Computed values

CaCuSb (P63/mmc); HSE06 (remark: doubtful); calculated energy band gap: 0.33 eV
cubic MgLuCu₂ intermetallic (Fm3̄m); HISS; calculated energy band gap: 0.00 eV
rhombohedral magnesium titanium nitride MgTiN₂ (R3̄m), under biaxial strain of +1% in the (0001) plane; WC; calculated energy band gap: 0.38 eV
InGaAl2P4 (Cm), -1.5% biaxial strain in the (001) plane; MS1; calculated energy band gap: 1.84 eV
Sn3SSe5 (R3), +2.4% shear strain between [1-100] and [11-20]; GW (G0W0@HSE06); calculated energy band gap: 1.54 eV; vs measured: unstrained Sn3SSe5 (alloy, P-3m1): optical gap = 1.41 eV (300 K, piezoreflectance)
monoclinic NaAgGe₂H₆ (Pm); SCAN0; calculated energy band gap: 3.39 eV
rhombohedral Ba₂NF (R3̄m), under biaxial strain of +1.6% in the (0001) plane; HSE06; calculated energy band gap: 1.84 eV
trigonal VWCN (P3m1), uniaxial strain ε = +1.6% along [112̄0]; r2SCAN+SOC; calculated energy band gap: 0.00 eV
LiSr2AsO (P4/mmm); HSE06; calculated energy band gap: 0.54 eV
tetragonal SrRhGeSi₂ (I4mm); AM05; calculated energy band gap: 0.00 eV
tetragonal TiNbCN (P4mm); HSE06; calculated energy band gap: 0.00 eV
ilmenite-type ZnGeO3 (R-3), +3% biaxial strain in the (11-20) plane, other dimensions held; HSE06; calculated energy band gap: 3.89 eV
Cd2AgZn (P4mm); HSE06; calculated energy band gap: 0.00 eV
Mg2ZrTiO6 (C2/m); HSE06; calculated energy band gap: 3.91 eV
In4As2PSb (I-4), +2% biaxial strain in the (001) plane; r2SCAN; calculated energy band gap: 0.00 eV
In2GaN3 (P-3m1), +1.5% uniaxial strain along [0001], other dimensions held; GW (G0W0@HSE06); calculated energy band gap: 1.39 eV
rhombohedral BaTiO₃, at p = 4 GPa; LDA; calculated energy band gap: 1.99 eV; vs measured: BaTiO3 (tetragonal, P4mm) at ambient pressure: band gap = 3.2 eV (approximate)
cubic strontium tin bromide SrSnBr₆ (Fm3̄m); HSE06; calculated energy band gap: 1.94 eV
rhombohedral NaPS₂ (R3m); HSE06; calculated energy band gap: 1.17 eV
orthorhombic LaTaN₂O (Pmc2₁); DD-RSH-CAM; calculated energy band gap: 2.23 eV; vs measured: LaTaN2O (perovskite): optical gap = 2.0 eV (powder, from absorption onset wavelength, diffuse reflectance)
trigonal Mg₂GeO₄ (P3̄m1); PBEsol+D3(BJ); calculated energy band gap: 3.54 eV; vs measured: Mg2GeO4 (spinel, Fd-3m): optical gap = 5.1 eV (film, spectroscopic ellipsometry)
tetragonal ordered Hf₀.₅Ti₀.₅Rh₃ (P4/mmm); HSE06; calculated energy band gap: 0.00 eV
tetragonal ordered GaAs₀.₇₅Sb₀.₂₅ (P4̄m2); r2SCAN; calculated energy band gap: 0.54 eV; vs measured: GaAs0.75Sb0.25 (alloy, F-43m): band gap = 1.08 eV (film, 300 K, photoemission)
orthorhombic Ba₄Pd₂CuAuP₄ (Imm2); HSE06; calculated energy band gap: 0.00 eV
delafossite AgAlO2 (R-3m), -1% biaxial strain in the (0001) plane; LDA; calculated energy band gap: 1.64 eV; vs measured: unstrained AgAlO2 (3-layer polytype, R-3m): band gap = 3.2 eV (powder, diffuse reflectance)
Cd5S3SeTe (Imm2); revPBE0+SOC; calculated energy band gap: 1.84 eV
rhombohedral gold indium oxide AuInO₂ (R3̄m); HSE06; calculated energy band gap: 1.08 eV
cubic Nb₂VW intermetallic (Fm3̄m); PBEsol; calculated energy band gap: 0.00 eV
tetragonal Hf₂Zr₂CN₃ (P4mm); HSE06; calculated energy band gap: 0.00 eV
cubic Ga₄As₃Bi (P4̄3m); WC; calculated energy band gap: 0.00 eV
tetragonal scandium aluminum silicide ScAlSi (I4/mmm); r2SCAN; calculated energy band gap: 0.00 eV
orthorhombic Na₂V₂Br₅Cl (Amm2); r2SCAN (remark: not the ground state); calculated energy band gap: 1.53 eV